Calculated properties

rev-vdW-DF2 predicts that trigonal InSbSe2Te [P3m1] has an incompressibility of 33 GPa. HSE06 hybrid DFT gives cubic FeIrPdGa [F-43m] a computed bandgap energy of 0.00 eV. r2SCAN meta-GGA gives hexagonal BaAs [P63/mmc] a mass per unit volume of 4.954 g/cm^3, a ⟨d_NN⟩ of 3.211 angstrom, a unit-cell edge length a of 5.179 angstrom, a c-axis length of 6.124 angstrom and an average As-site bond length (8 nearest neighbors) of 3.285 angstrom. r2SCAN meta-GGA gives monoclinic NaCuMnSe2 [Cm] a formation energy from the elements of -0.87 eV per atom. r2SCAN meta-GGA gives cubic MgLi3 [Pm-3m] (lattice parameters set to MgGa3 values) (remark: doubtful) an average electron speed at the Fermi level of 8.190 10⁵ m/s. HSE06+D3 predicts that trigonal Hf4SnS3Se7 [P3m1] (uniaxial strain ε = +1.6% along [1-100]) has a computed bandgap energy of 0.95 eV. SevenNet-0 (machine-learned potential) predicts that tetragonal NaCuHgSnTe4 [I-4] has a lowest zone-center optical phonon frequency (negative if imaginary) of 29.00 cm^-1. r2SCAN meta-GGA gives tetragonal YLuBi2 [P4/mmm] (lattice parameters set to YUBi2 values) (remark: without LO-TO splitting) a highest-frequency Γ mode without LO–TO splitting of 130 cm^-1. DFT (PBEsol) gives rhombohedral SrSnZr2O6 [R3] a static dielectric constant of 19.3. HSE06 hybrid DFT predicts that triclinic Cd2Hg2Te3S [P1] (uniaxial strain ε = -1% along [001]) has a computed minimum direct band gap of 0.711 eV, an elastic strain energy of 0.271 meV/atom and a uniaxial normal stress (compression negative) of -0.251 GPa. GFN1-xTB (tight binding) gives trigonal HfTi5C4 [P3m1] (under 4 GPa pressure) a volume per atom of 12.4 Å³ per atom. r2SCAN meta-GGA predicts that cubic Nb6CoPt [Pm-3] has a mass per unit volume of 10.02 g/cm^3, a ⟨d_NN⟩ of 2.620 angstrom, a unit-cell edge length a of 5.124 angstrom and an average Pt-site bond length (12 nearest neighbors) of 2.870 angstrom. r2SCAN meta-GGA predicts that monoclinic Sr2LaTaO6 [C2/m] ((001) plane strained biaxially by -1%) has a volume per atom of 15.1 Å³ per atom. PET-OMat-S (machine-learned potential) gives Co5Cu4Ge2Sb [P3m1] an incompressibility of 142 GPa. DFT (PBEsol) gives CeZnGe [P63/mmc] an isotropic aggregate V_S of 2.895 km/s and a Debye temperature from elastic constants of 346.3 K. r2SCAN meta-GGA gives monoclinic In2B2PAs3 [Cm] ((010) plane strained biaxially by +1.5%) (remark: doubtful: the gap is so narrow that the bands may be crossed or inverted) a computed minimum direct band gap of 0.025 eV. HSE06 hybrid DFT gives rhombohedral Rh8Al5Ga3 [R3] (remark: doubtful: it includes the strain energy of another functional's geometry) an energy difference ΔE with respect to the P1 arrangement having 58% dissimilar-atom pairs of -0.862 meV/atom. MACE-MPA-0 (machine-learned potential) gives orthorhombic Pd3Se [Cmcm] (remark: without LO-TO splitting) a highest-frequency Γ mode without LO–TO splitting of 209 cm^-1. PBEsol+DMFT predicts that Hf2Ni2GaBi [P-4m2] (on the lattice of Hf2Pt2GaBi) has a computed bandgap energy of 0.00 eV. MACE-MPA-0 (machine-learned potential) predicts that orthorhombic TiGe3 [Cmcm] has a shear modulus (VRH average) of 65.00 GPa, a Young's modulus (Voigt–Reuss–Hill average) of 161.9 GPa, a polycrystalline Poisson's ratio ν (Hill average) of 0.245, a longitudinal sound speed in the polycrystalline material of 5.410 km/s, an isotropic aggregate V_S of 3.143 km/s and a Debye temperature from elastic constants of 405.7 K. B1WC predicts that orthorhombic barium magnesium fluoride [Cmcm] has a computed minimum direct band gap of 9.027 eV. As measured, BaMgF4 (Cmc21) has an optical gap of 9.5 eV (absorption onset from transmission and excitation spectra). r2SCAN meta-GGA predicts that tetragonal CaNi2As2 [P4/nmm] has a unit-cell edge length a of 4.122 angstrom, a c-axis length of 9.539 angstrom, a mass per unit volume of 6.298 g/cm^3, a ⟨d_NN⟩ of 2.521 angstrom, a smallest first-neighbour distance of nickel of 2.353 angstrom and a d_max from Ni to its first coordination shell of 2.408 angstrom. HSE06 hybrid DFT gives Zn4SSePo2 [I-42m] (+1% uniaxial strain along [110]) a volume per atom of 26.5 Å³ per atom. r2SCAN meta-GGA gives Pd4CuNiIn6 [I4/mmm] a formation energy from the elements of -0.39 eV per atom.